MgCdZn$_{8}$Se$_{10}$ (Pm, #6) was studied in r2SCAN+rVV10, where its volume per atom equals 23.4 Å3/atom. Within MEAM (force field), NiTi$_{2}$ (Fm$\bar{3}$m, #225) is found to have a volume per atom of 16.2 Å3/atom. Experiment gives NiTi2 (Fd-3m) a volume of 14.94 Å³/atom (diffraction). Within GGA-PBEsol, TiNbSi$_{4}$ (Amm2, #38) is found to have a volume per atom of 14.3 Å3/atom. Within PET-OMat-S (machine-learned potential), GaAl$_{2}$As$_{3}$ (P3m1, #156) is found to have a volume per atom of 23.6 Å3/atom. Within PBE+D3(BJ), HfSnZrTiS$_{8}$ (P2/m, #10) is found to have a volume per atom of 21.0 Å3/atom. CoFe (Imma, #74) was studied in GGA-PBE, where its volume per atom equals 11.5 Å3/atom. In the lab, CoFe (Pm-3m) shows a volume of 11.66 Å³/atom (diffraction). Within GGA-PBEsol, MnFeGaAs (P21) is found to have a volume per atom of 12.6 Å3/atom. Within PET-MAD-S 1.6 (machine-learned potential), KNaGeF$_{6}$ (F$\bar{4}$3m, #216) is found to have a volume per atom of 14.7 Å3/atom.